{"formula": "NaAgH2O2", "sg": "Pm", "xc": "revPBE", "remark": "doubtful: it includes the strain energy of another functional's geometry", "E_form [eV/atom]": -0.75}
{"formula": "Ga₃AlO₆", "sg": "Cm", "case": "+3% [100]/[010] shear strain", "xc": "rSCAN", "theoretical minimum direct band gap [eV]": 3.091, "lab value": "Al0.5Ga1.5O3 (alloy, monoclinic beta, C2/m): band gap = 5.15 eV (film, XPS energy loss onset)"}
{"formula": "Fe₂AuGa", "sg": "P4/mmm", "xc": "vdW-DF-cx", "magnetic moment per atom [μB/atom]": 1.21}
{"formula": "CaTiO₃", "sg": "Pm3̄m", "case": "in the SrTiO₃ lattice", "xc": "DFT-PBE", "bulk modulus [GPa]": 147, "lab value": "CaTiO3 (GdFeO3-type perovskite, Pnma): bulk modulus = 171 GPa (isothermal, from high-pressure compression)"}
{"formula": "HfZrTi₂O₈", "sg": "P422", "case": "ε_[110] = -3%, uniaxial", "xc": "SCAN", "conduction-band effective mass [m₀]": 3.43}
{"formula": "VCuI₂F", "sg": "C2/m", "xc": "DFT-PBEsol", "cell parameter a [Å]": 7.942, "b lattice parameter [Å]": 7.521, "c-axis length [Å]": 7.671, "crystallographic density Dx [g cm⁻³]": 5.741, "mean nearest-neighbour distance [Å]": 2.404, "conventional unit cell angle β [degrees]": 102.1}
{"formula": "wurtzite InAs", "sg": "P63mc", "xc": "DFT-r2SCAN", "bulk modulus [GPa]": 57, "lab value": "InAs (zincblende, F-43m): bulk modulus = 60 GPa"}
{"formula": "Mn₃Fe₃Sn₂", "sg": "P6̄m2", "xc": "SevenNet-l3i5 (machine-learned potential)", "lowest q = 0 optical phonon frequency ν_opt (minus sign if imaginary) [cm⁻¹]": 78.53}
{"formula": "PbNbO₃", "sg": "Pm3̄m", "xc": "DFT-PBEsol", "DOS within ~0.2 eV of EF [states/eV per atom]": 0.394}
{"formula": "Se", "sg": "P3₂21", "case": "under an applied pressure of 4 GPa", "xc": "DFT-PBEsol", "volume per atom [A^3/atom]": 21.6, "lab value": "Se (P21/c) at ambient pressure: volume = 29.25 Å³/atom (150 K, diffraction)"}
{"formula": "MgHgSe2", "sg": "Pm", "case": "+1% biaxial strain in the (001) plane, other dimensions held", "xc": "DFT-PBEsol", "conduction-band effective mass [m₀]": 0.07}
{"formula": "MoS₃", "case": "atomically thin sheet, biaxial in-plane strain ε = +0.5%", "xc": "DFT-PBEsol", "E_strain [meV atom⁻¹]": 0.085, "mean in-plane 2D stress (positive = tensile) [N/m]": 0.159}
{"formula": "10H-ZnS", "case": "ε_[11̄00] = -3%, uniaxial", "xc": "DFT-PBEsol", "conduction-band effective mass [m₀]": 0.17, "lab value": "unstrained ZnS (hexagonal (C6v)): electron mass = 0.28 m_e (single crystal)"}
{"formula": "NaBiS₂", "sg": "R3̄m", "case": "-0.5% (0001) biaxial strain", "xc": "PET-OMAD-S (machine-learned potential)", "E_strain [meV atom⁻¹]": 0.330, "mean in-plane stress σ∥ (positive = tensile) [GPa]": -0.452}
{"formula": "wurtzite InSb", "case": "+3% (112̄0) biaxial strain, out-of-plane dimension fixed", "xc": "DFT-PBE", "remark": "without LO-TO splitting", "highest Γ-point phonon frequency [cm⁻¹]": 156, "lab value": "unstrained InSb (zincblende, F-43m): highest zone-centre phonon = 179.6 cm⁻¹ (300 K, polarized micro-Raman)"}
{"formula": "RbMnGaF6", "sg": "Imma", "xc": "DFT-r2SCAN", "largest local magnetic moment (spin contribution) [μB]": 4.620}